Simulation summary

| formula | space group | functional | volume [Å³/atom] | measured |
|---|---|---|---|---|
| Sb2O3 | Pccn | r2SCAN+rVV10 | 16.4 | volume 16.56 Å³/atom (diffraction) |
| Au2Zr6Ti3N8 | P63/mmc | DFT-r2SCAN | 12.5 | - |
| PdW<sub>2</sub>N<sub>3</sub> | P-6m2 | DFT-r2SCAN | 11.1 | - |
| CuGa<sub>15</sub>As<sub>15</sub>At | Cm | r2SCANh | 23.2 | - |
| Cd4TeSe3 | P-43m | r2SCAN+rVV10 | 29.9 | - |
| ZnInAl<sub>4</sub>As<sub>5</sub>Te | Pmc2<sub>1</sub> | DFT-r2SCAN | 24.6 | - |
| Mn<sub>8</sub>Ir<sub>9</sub>Au<sub>5</sub>Al<sub>4</sub> | Amm2 | DFT-r2SCAN | 14.6 | - |
| CuAl | Pnma | DFT-r2SCAN | 13.3 | CuAl (C2/m): volume 14.03 Å³/atom (diffraction) |